First-principles data

Task: estimate the LDA result for ScIn₃O₆ in Cm (remark: doubtful).
Answer: hole effective mass (harmonic mean over directions) 1.984 m0

Q: What does LDA give for the WC-type TaC (11-20) surface (film thickness 6.0 Å)?
A: The electronic density of states near the Fermi level (within about 0.2 eV) is 0.495 states/eV per atom.

Q: What does PBEsol give for Mg3CdSSeTe2 in Pmm2?
A: The mass per unit volume is 3.957 g/cm³, the average nearest-neighbor distance is 2.583 Å, the cell parameter a is 4.359 Å, the unit-cell edge length b is 8.718 Å, the c is 6.091 Å and the mean Cd–neighbor distance (4 nearest neighbors) is 2.684 Å.

Experiment gives LiNbO3 (R-3) a volume of 11.26 Å³/atom (diffraction).
Q: What does PET-OMAD-S (machine-learned potential) give for ilmenite-type LiNbO3 in R-3?
A: The cell volume per atom is 11.0 Å3/atom.